Computed values

Ca3NbCAs2 in P-6m2 by r2SCAN => volume 23.0 Å³/atom
AgBiNF in P3m1, No. 156 by rev-vdW-DF2 => volume 18.7 Å³/atom
NaLaMn<sub>2</sub>O<sub>6</sub> (sodium lanthanum manganese oxide) in P4/mmm, No. 123, spin-unpolarized by PBEsol => volume 10.3 Å³/atom
BaAl4 in I4/mmm, at 1 GPa by PBEsol => volume 22.6 Å³/atom
rutile nickelous fluoride in P4<sub>2</sub>/mnm, No. 136, -1.6% isotropic strain within the (001) plane by MACE-MPA-0 (machine-learned potential) => volume 11.1 Å³/atom; vs experiment: unstrained NiF2 (P42/mnm): volume = 11.11 Å³/atom (diffraction)
VNbSiN in R3m, at 1.5 GPa by PBEsol => volume 12.3 Å³/atom
NbO2 in I41/amd by PBE => volume 12.0 Å³/atom; vs experiment: NbO2 (I41/a): volume = 11.71 Å³/atom (diffraction)
ellisite (Tl<sub>3</sub>AsS<sub>3</sub>), at a pressure of 2 GPa by PET-OMAD-S (machine-learned potential) => volume 24.0 Å³/atom; vs experiment: Tl3AsS3 (R3m) at ambient pressure: volume = 26.41 Å³/atom (diffraction)